Computed values

According to PBEsol, a (110) film of CoFe (about 8 Å thick, with Mn for the outermost Fe) has an E$_{vac}$ − E$_{F}$ of 4.8 eV.
Experimentally, AgGa0.5In0.5Te2 (alloy, I-42d) has a band gap of 1.12 eV (film, 295 K, optical absorption edge). According to HSE06, the Ag$_{2}$InGaTe$_{4}$ (100) surface in I-42m (15.7 Å thick) has a theoretical smallest direct gap of 1.310 eV.
According to SCAN, La substituting for Y (3-fold site) in Y5Ir2Sb in I4/mcm (10% La) has a density of electronic states g(E) within roughly 0.4 eV on either side of the Fermi level of 0.824 states/eV per atom.
According to EAM (force field), Fe$_{9}$PtPd$_{2}$ in P-3m1 has an atomic volume of 12 Å3/atom.
At the HSE06 level, a neutral Si vacancy (3-fold site) in Zr3Ni2Si4 in C2/m (27-atom cell, from the pure elements) (remark: doubtful: it includes the strain energy of another functional's geometry) shows a formation energy of 2.5 eV.
At the r2SCAN+rVV10 level, a neutral Co interstitial in HfCoNiSi3 in R3m (24-atom cell, from the pure elements) shows a formation energy of -0.7 eV.
According to r²SCAN, Co substituting for Cu in orthorhombic Cu2GeSe3 in Imm2 (25% Co) has a lattice parameter along the a axis of 4.040 angstrom, a unit cell dimension b of 11.75 angstrom, a unit-cell parameter c of 5.497 angstrom, an average distance from the impurity site to the 4 nearest atoms of 2.389 angstrom and a relative variation of the volume per atom of 0.768 %.
At the GW (G₀W₀@r2SCAN) level, the point defect $\mathrm{Br_{Cl}}$ (site 1 of 3) in tungsten(IV) chloride in C2/m (sublattice concentration 1/24) (remark: doubtful) shows a theoretical largest energy gap near the Fermi level of 1.379 eV.
According to PBEsol+SOC, U$_{2}$Ir$_{2}$Ga in P4/mbm has a magnetic moment per atom of 0.1 Bohr magnetons per atom.
At the r²SCAN level, the In$_{3}$AlAs$_{2}$Sb$_{2}$ (11-20) surface in P3m1 (8.8 Å thick) shows a mean nearest-neighbour distance of 2.624 angstrom, a height difference between the highest and lowest nuclei in the film of 7.668 angstrom and a minimum nearest-neighbour distance of 2.401 angstrom.
According to r²SCAN, the neutral point defect $\mathrm{v_{N}}$ in dititanium nitride in P-3m1 (N-rich case, periodic cell with 27 atoms) has a formation energy of 4.5 eV.
According to HSEsol, the neutral point defect $\mathrm{Ar_{i}}$ in Zr$_{2}$Ti$_{2}$GeSi in P4mm (24-site supercell) has a density of electronic states g(E) within roughly 0.4 eV on either side of the Fermi level of 0.532 states/eV per atom.
At the r²SCAN level, a neutral Sr interstitial in SrHfCu4Al2 in P-6m2 (32-atom cell) shows a density of electronic states g(E) within roughly 0.4 eV on either side of the Fermi level of 0.400 states/eV per atom.
At the r2SCAN+D3(BJ) level, the neutral point defect $\mathrm{Mg_{Sn}}$ (site 1 of 2) in MgSn$_{2}$ZnO$_{4}$ in Pm (32-atom cell, μ$_{i}$ = μ$_{i}$(pure element)) shows a formation energy of -2.4 eV.
According to PBEsol, the TiAg$_{2}$Al (110) surface in P4/mmm (8.4 Å thick) has a magnetic moment per atom of 0.3 Bohr magnetons per atom.
According to PET-MAD-S 1.6 (machine-learned potential), TiNb$_{2}$Si$_{2}$ in P4/mbm has a lowest ω$_{opt}$(Γ) (< 0 if imaginary) of 156.2 cm^-1.
According to vdW-DF2, Hf$_{5}$ScMn$_{2}$Ru$_{4}$ in I4/mmm has a density of electronic states g(E) within roughly 0.4 eV on either side of the Fermi level of 0.699 states/eV per atom, a spin polarization near E$_{F}$ of -19.99 % and a maximum local spin moment of 0.416 μB.
According to r²SCAN, the TiPt$_{2}$Zn$_{2}$ (001) surface in C2/m (13.3 Å thick) has a surface energy γ of 1.4 J m⁻².
At the PBEsol level, a (001) film of Mg3PtPd (about 9 Å thick ({110} on the underlying tetragonal axes), with Zn for the outermost Mg) shows a mean nearest-neighbour distance of 2.580 angstrom, a thickness between the outermost atoms of 6.705 angstrom and a minimum distance d$_{min}$ from a substitution site to any atom in the rest of the slab of 2.542 angstrom.
At the PET-OMAD-S (machine-learned potential) level, La$_{3}$Ir$_{2}$PtSn$_{3}$ in P-62m shows a formation enthalpy of -0.9 eV per atom.
At the r²SCAN level, the point defect $\mathrm{Zn_{Cu}}$ in Fr$_{2}$CuF$_{6}$ in Fm-3m (sublattice concentration 1/4) (remark: doubtful: the cells may differ in a second way, such as a distortion that only some of them made, so their differences needn't come from the stated change) shows a ΔE$_{sub}$ of -0.7 eV.
At the PBEsol level, the point defect $\mathrm{Al_{Pb}}$ in PbTe$_{3}$ in P4/nmm (sublattice concentration 1/8) shows a ΔE$_{sub}$ of 0.1 eV.
At the SOGGA level, the neutral point defect $\mathrm{v_{Te}}$ in BaPdTe in P6$_{3}$/mmc (24-site supercell) shows a theoretical ε(lowest unoccupied) − ε(highest occupied) of 0.000 eV.
At the PET-OMAD-S (machine-learned potential) level, Nb$_{2}$Ru$_{3}$In in P4/mmm (remark: without LO-TO splitting) shows a highest Γ-point phonon frequency of 230 cm^-1.
According to HSE12, the Cd$_{3}$ZnSTe$_{3}$ (11-20) surface in R3m (6.6 Å thick) has a theoretical smallest direct gap of 2.618 eV.
According to PBEsol, Au substituting for Pd in a sheet of PdGeS3 (1 in 4) has a lattice parameter along the a axis of 3.472 angstrom, a unit cell dimension b of 5.974 angstrom and an average distance from the impurity site to the 4 nearest atoms of 2.468 angstrom.
According to SOGGA, the point defect $\mathrm{Pb_{Sn}}$ in Ba$_{3}$MnSn$_{2}$O$_{9}$ in P-3m1 (sublattice concentration 1/4) (remark: doubtful: it includes the strain energy of another functional's geometry) has a ΔE$_{sub}$ of 2.8 eV.
According to HSE06, the point defect $\mathrm{Ti_{Fe}}$ in magnesium ferrite in P2/m (sublattice concentration 1/8) (remark: doubtful) has a theoretical largest energy gap near the Fermi level of 1.580 eV.
At the r²SCAN level, the point defect $\mathrm{Al_{Pt}}$ (next to 11 Pt and 1 Rh) in RhPt$_{8}$ in I4/mmm (sublattice concentration 1/24) shows a lattice parameter along the a axis of 8.313 angstrom, a unit-cell parameter c of 3.917 angstrom, an average distance from the impurity site to the 12 nearest atoms of 2.733 angstrom and a relative variation of the volume per atom of -0.536 %.
At the r²SCAN level, Sn at the In position in Li₂AgInCl₆ in R3 (1 of 4 replaced) shows a total spin moment per cell of 1 μB and a maximum local spin moment of 0.284 μB.
At the PBEsol level, the point defect $\mathrm{Bi_{Pt}}$ (site 3 of 3) in a sheet of Pt$_{2}$S$_{3}$Se (sublattice concentration 1/12) shows an E$_{vac}$ − E$_{F}$ of 5.1 eV.
At the HISS level, the point defect $\mathrm{Sb_{Pt}}$ in a sheet of MnPt$_{3}$O$_{8}$ (sublattice concentration 1/9) shows a total spin moment per cell of 10 μB.